Simulation summary

Within r²SCAN+rVV10, PbAs2Te4 (C2/m) is found to have a volume of 31 Å³/atom.

Within r2SCAN, orthorhombic silver thiocyanate is found to have a volume of 20 Å³/atom. In experiments on it, the volume is 20.16 Å³/atom (diffraction).

Li2Zn2InGa5As8 (Pmm2) was studied in PBEsol, where its volume equals 21 Å³/atom.

Within r²SCAN+U, Cu3Pt2O5 (P4_2/m) is found to have a volume of 12 Å³/atom.

Within r2SCAN, α-ThSi2-type calcium disilicide is found to have a volume of 20 Å³/atom. As measured, CaSi2 (P-3m1) has a volume of 22.25 Å³/atom (diffraction).

Ga9Sb13 (Amm2) was studied in r²SCAN+rVV10, where its volume equals 30 Å³/atom.

Within r²SCAN+rVV10, BaBi2 (I4/mmm) is found to have a volume of 41 Å³/atom.

Nb2Be3Si (R-3m) was studied in r2SCAN, where its volume equals 12 Å³/atom.

Sc2FeCu (Fm-3m) was studied in r2SCAN, where its volume equals 16 Å³/atom.

Within HSE06+D3, GaTeI (P3m1) is found to have a volume of 33 Å³/atom.

Within r²SCAN+rVV10, Si7C9 (P3m1) is found to have a volume of 10 Å³/atom.

LuMnO3 (Pnma) was studied in r²SCAN+U, where its volume equals 11 Å³/atom. Measurements on LuMnO3 (P63cm) find a volume of 11.96 Å³/atom (293 K, diffraction).

BiScTe (P4/nmm) was studied in r²SCAN+rVV10, where its volume equals 28 Å³/atom.

dichromium nitride (P2_1/c) was studied in r2SCAN, where its volume equals 10 Å³/atom. In experiments on Cr2N (P-31m), the volume is 9.97 Å³/atom (diffraction).

Pr23Os7Cd4 (P6_3mc) was studied in r2SCAN, where its volume equals 29 Å³/atom.

Within r²SCAN+rVV10, SrCdHf2N4 (R-3m) is found to have a volume of 13 Å³/atom.